HSE06@PBE predicts that body-centered tetragonal ZnO has a calculated smallest direct gap of 2.554 eV. Measurements on ZnO (P63mc) find a band gap of 3.25 eV (direct).

HSE06@PBE gives orthorhombic In2ClI (Amm2, #38) (uniaxially strained by +1.5% along [010], zero transverse strain) a calculated smallest direct gap of 1.706 eV.

r2SCAN predicts that hexagonal AlBNP (P-6m2, #187) has a calculated smallest direct gap of 1.145 eV.

BLYP predicts that rhombohedral Mn2OSe (R-3m, #166) (remark: doubtful: differences from other cells or methods may come from unequal k-meshes, smearings or other settings) has a largest spin moment on one atom of 3.731 μB.

MACE-MPA-0 (machine-learned potential) gives Hf4CoIr3Sb4 (P-43m) (+1.5% uniaxial strain along [111]) an energy relative to the unstrained cell of 2.499 meV/atom and a uniaxial stress, positive in tension of 2.639 GPa.

LDA predicts that monoclinic Cd6S2SeTe3 (Cm, #8) has a shortest distance from S to its first shell of neighbours of 2.502 Å and a longest distance from S to its first shell of neighbours of 2.550 Å.

PW91 gives rhombohedral AlBAs2 (R3m, #160) ([0001] axis strained uniaxially by +3%) a volume of 19.0 Å³/atom.

r2SCAN predicts that rhombohedral Ta2NbN3 (R32, #155) has a lowest optical phonon at the zone centre (negative if imaginary) of 219.9 cm⁻¹.

PBEsol predicts that hexagonal Mo3C2Si (P63/mmc, #194) has a lowest optical phonon at the zone centre (negative if imaginary) of 66.93 cm⁻¹.

MS2 gives Sc2InGaO6 (R3) a calculated band gap of 3.51 eV.

PBEsol gives monoclinic MnNbSi2 (P21, #4) ([010] axis strained uniaxially by -0.8%) a lattice constant a of 4.764 Å, a lattice constant b of 4.767 Å, a lattice constant c of 4.782 Å, a density of 6.243 g/cm³, a mean distance to the nearest neighbour of 2.382 Å and a shortest distance from Mn to its first shell of neighbours of 2.282 Å.

PBEsol+D3 predicts that trigonal S (P3221, #154) (biaxially strained by +1.5% in the (0001) plane, cell otherwise fixed) has a hole mass (harmonic mean over directions) of 1.452 m_e, an energy relative to the unstrained cell of 1.137 meV/atom and a mean in-plane stress, positive in tension of 0.529 GPa.

PBEsol gives tetragonal Au2HgSiTe4 (I-42m, #121) a lowest optical phonon at the zone centre (negative if imaginary) of 17.39 cm⁻¹.

AM05 predicts that orthorhombic WGeSi (Amm2, #38) ([010] axis strained uniaxially by -1%) has a volume of 13.9 Å³/atom.

LDA gives a sheet of MoTe2 (+0.8% uniaxial strain in its plane, at right angles to a shortest lattice vector) an ionization potential of 5.11 eV.

r2SCAN0 predicts that NiSnO3 (R-3) has a magnetic moment of 0.00 μB/atom.

r2SCAN gives Al5P2As3 (R3m) a volume of 21.9 Å³/atom.

PBE predicts that AlN ((10-10) plane strained biaxially by -2.4%) has a volume of 10.3 Å³/atom. When unstrained AlN (P63mc) is measured, the volume is 10.43 Å³/atom (diffraction).

r2SCAN gives rhombohedral Zn3InAlO6 (R3m, #160) an electron effective mass of 0.27 m_e.

r2SCAN predicts that BaSrZr2O6 (Pmm2) has a calculated smallest direct gap of 4.092 eV.

PBE+D3(BJ) gives hexagonal NbPBr (P-6m2, #187) ((0001) plane strained biaxially by +1.5%) a lattice constant a of 3.311 Å, a lattice constant c of 12.45 Å, a density of 5.726 g/cm³, a mean distance to the nearest neighbour of 2.583 Å, a shortest distance from P to its first shell of neighbours of 2.506 Å and a longest distance from P to its first shell of neighbours of 2.506 Å.

PBE+D3 gives orthorhombic CuGeO2 (Cmc21, #36) ((001) plane strained biaxially by -3%) a density of states within about 0.2 eV of the Fermi level of 0.328 states/eV per atom.

TPSS gives CoPd3B2 (Fmm2) a magnetic moment of 0.00 μB/atom.

PBE gives hexagonal MoWTe4 (P-6m2, #187) an electron effective mass of 0.46 m_e.

PBE predicts that monoclinic ScGa2AlN4 (Pm, #6) ([010] axis strained uniaxially by -2%) has an energy relative to the unstrained cell of 3.821 meV/atom and a uniaxial stress, positive in tension of -4.992 GPa.

PBE gives monoclinic Na7Mn2Sb5 (P21/m, #11) a magnetic moment of 0.00 μB/atom.

PBEsol gives hexagonal EuCuP (P63/mmc, #194) a magnetic moment of 2.33 μB/atom.

PBEsol gives tetragonal Ba2ZrSnO6 (P4/mmm, #123) ((100) plane strained biaxially by +3%) (remark: doubtful) a lowest optical phonon at the zone centre (negative if imaginary) of 31.08 cm⁻¹.

GFN1-xTB (tight binding) predicts that W has a shear modulus (Hill average) of 137.7 GPa, a Young's modulus (Hill average) of 355.7 GPa, an elastic constant C11 of 423.0 GPa, an elastic constant C12 of 214.8 GPa, an elastic constant C44 of 166.1 GPa and a Poisson's ratio (Hill average) of 0.291. When it is measured, the shear modulus is 160 GPa (isotropic-solid value), the Young's modulus is 410 GPa (bcc), the C11 is 515 GPa (single crystal), the C12 is 204.4 GPa (bcc, 298 K), the C44 is 160.83 GPa (cubic, single crystal, 297 K) and the Poisson's ratio is 0.27 (polycrystal, 298 K).

r2SCAN predicts that α-LiH2N ((110) plane strained biaxially by -4.5%) has a static dielectric constant of 6.2.

MS2 predicts that rock-salt InSb has a volume of 27.3 Å³/atom. In experiments on InSb (F-43m), the volume is 33.85 Å³/atom (diffraction).

MACE-MPA-0 (machine-learned potential) predicts that hexagonal Co6TiSiGe5 (P6mm, #183) ([0001] axis strained uniaxially by +0.75%) has a volume of 13.0 Å³/atom.